Calculated properties

Calculations on CrPm16Se7O48 [P-1, no. 2] with HSE (remark: 4f levels left out) yield a calculated E_g (with SOC) of 2.16 eV.
With GGA-PBEsol, we obtain for Ga2SrGe2O8 [C2/c, no. 15] (compare: structure) a PBEsol equilibrium volume of 15.02 Å3/atom and a PBEsol formation energy of -2.041 eV atom⁻¹. Experimentally, Ga2SrGe2O8 (P21/c) has a volume of 14.68 Å³/atom (diffraction).
With HSE, we obtain for Hf24Ge7SiO64 [P-42m, no. 111] a calculated E_g (with SOC) of 6.34 eV.
With r²SCAN, we obtain for Ni6O7 [P-1, no. 2] an average volume per atom of 9.4 Å3/atom.
Calculations on the (001) surface of Hf2TiN3 [I4/mmm] with GGA-PBEsol yield an electron work function of 2.36 eV.
With r2SCAN+rVV10, we obtain for FeKP [P4/nmm, no. 129] a maximum on-site magnetic moment of 2.59 μB, a saturation magnetisation μ_0M_s of 0.00 T, an abs(P(E_F)) of 0.00 % and an energy of the lowest non-ferromagnetic order relative to the ferromagnetic state of -222 meV per magnetic atom.
With the study of doping limits (r2SCAN, against HSE06's band edges), we obtain for InZn2AgTe4 [I-42m, no. 121] an E_C − E_F at the n-type doping limit of 0.37 eV and a p-type doping limit above the VBM of 0.21 eV.
With an optimally tuned hybrid with spin-orbit coupling, we obtain for SrZrO3 [Pnma] a calculated band gap of 6.04 eV.
Calculations on wurtzite-derived Mg2SbN3 with r²SCAN yield a Wulff shape flatness of 1.02 and a weighted surface energy γ̄ (Wulff shape) of 1.71 J/m^2.
With HSE, we obtain for Cu15Sr8NaO16 [C2/m, no. 12] a calculated band gap of 3.30 eV.
Calculations on sigma-Pt4Ta11 with r²SCAN yield a modulus of rigidity (G) of 110 GPa and a Young's modulus of 287 GPa.
With HSE, we obtain for PrKF4 [Pnma, no. 62] (remark: 4f levels left out) a calculated band gap of 9.54 eV.
With r²SCAN, we obtain for the (10-14) surface plane of AlCr2TiC2 [P63/mmc, no. 194] an electron work function of 4.45 eV.
With HSE, we obtain for YAgO2 [P63/mmc] a calculated band gap of 3.85 eV.
Calculations on Co2Fe8Si [R-3m, no. 166] with r²SCAN (remark: 47% if the elements aren't told apart) yield an area fraction of the dominant facet family in the Wulff shape of 23 %.
With band alignment in G0W0 (on r2SCAN's bands), we obtain for the (100) surface of Y3Ge6N11 [P4bm] (remark: the crystal distorts in a learned potential) an ionisation potential of the most stable crystal face from one-shot GW of 5.57 eV and an electron affinity from one-shot GW of 1.27 eV.
With r²SCAN, we obtain for PdCu2 [P-3m1] a modulus of rigidity (G) of 61 GPa and a Young's modulus of 163 GPa.
With r²SCAN, we obtain for the (001) surface plane of NiLa16Si11 [P-4, no. 81] (no spin) a surface energy per unit area of 0.91 J/m^2.
Calculations on Al2Ca5Si3O14 [C2/c, no. 15] with r²SCAN yield a K_0 of 172 GPa.
Calculations on GeAs2 [Pbam, no. 55] with HSE yield a calculated band gap of 1.30 eV. As measured, it has a band gap of 1.06 eV.
With r²SCAN, we obtain for Rh4ScSi2 [Pnma, no. 62] a modulus of rigidity (G) of 79 GPa and a Young's modulus of 212 GPa.
Calculations on PtLa4Te3 [Cmmm, no. 65] with HSE yield an average volume per atom of 32.6 Å3/atom.
Calculations on PtRaSi3 [I4mm, no. 107] with r²SCAN yield a magnetization M of 0.00 μB/atom.
Calculations on TaSc4Cs4P7S28 [P1, no. 1] with HSEsol yield a formation energy from the elements of -1.03 eV atom⁻¹.